DFT results

Cr1 Ru1 Ta1 Ti1 in P4mm
functional: MACE-MPA-0 (machine-learned potential)
bulk modulus: 211 GPa

Al1 As1 In1 Sb1 in Pmm2, -1.2% [010] uniaxial strain
functional: BEEF-vdW
calculated band gap: 0.00 eV

B1 Ba1 Bi1 S4 in C2/m
functional: DFT-PBEsol
volume: 23.6 Å³ per atom
lab value: volume 24.76 Å³/atom (293 K, diffraction)

Ga3Al2P2As3 in R3m
functional: r2SCAN+D4
calculated band gap: 1.58 eV

Cu1 Nb2 Zr2 in I4/mmm
functional: DFT-PBEsol
resistivity at 300 K: 39.4 μΩ cm

half-Heusler LiCaP in F-43m
functional: DFT-r2SCAN
remark: doubtful
hole mass (harmonic mean over directions): 2.250 m_e

Ge1 Ta1 in P-6m2
functional: vdW-DF
volume: 17.8 Å³ per atom

ZrTiSi2 in Pmc21
functional: DFT-HSE06
density of states within about 0.4 eV of the Fermi level: 0.249 states/eV per atom

Ag2 Cd1 Sn1 Te4 in I-42m
functional: PET-MAD-S 1.6+D3(BJ) (machine-learned potential)
bulk modulus: 43 GPa

Mo1 W1 in P4_2/mmc
functional: DFT-PBEsol
density of states within about 0.2 eV of the Fermi level: 0.497 states/eV per atom

AgHg2InSe4 in I-42m
functional: r2SCAN+SOC
energy of formation: -0.41 eV per atom

Cl4 Mo1 O1 Tl1 in C2, (100) biaxial strain, ε = -1.5%
functional: r2SCAN+rVV10
lowest optical phonon at the zone centre (negative if imaginary): 39.19 cm⁻¹

Al3 As1 P2 in Imm2
functional: DFT-PBEsol
remark: without LO-TO splitting
top optical phonon: 431 cm⁻¹

Al1 Co1 Ru1 in Cmcm, (001) biaxial strain, ε = +1.6%
functional: rMGGAC
calculated band gap: 0.00 eV

PbGe8Si3 in P3m1, at 4 GPa
functional: DFT (LDA)
lowest optical phonon at the zone centre (negative if imaginary): 32.33 cm⁻¹

Al2 Ga1 N4 Y1 in Pmm2
functional: r2SCAN+SOC
volume: 12.3 Å³ per atom